Q: What does DFT (PBEsol) give for PbCdTe2 (P3m1)?
A: The volume per atom is 39.5 A^3/atom.

Task: estimate the DFT (PBEsol) result for LaPt2GeAs (Pmm2).
Answer: volume per atom 19.2 A^3/atom

Task: estimate the DFT (PBE) result for Pt4GeSi3 (Pm) (under biaxial strain of -0.5% in the (001) plane).
Answer: volume per atom 15.7 A^3/atom

Q: What does r2SCAN+D3(BJ) give for 15R-ZnS?
A: The volume per atom is 19.3 A^3/atom.
Measurements on it find a volume of 19.85 Å³/atom (15-layer polytype, diffraction).